In experiments on HfSiSe (P4/nmm), the volume is 18.27 Å³/atom (diffraction). vdW-DF-cx predicts that HfSiSe (hafnium silicon selenide) (P4/nmm, no. 129) has a mean atomic volume of 18.1 A^3/atom.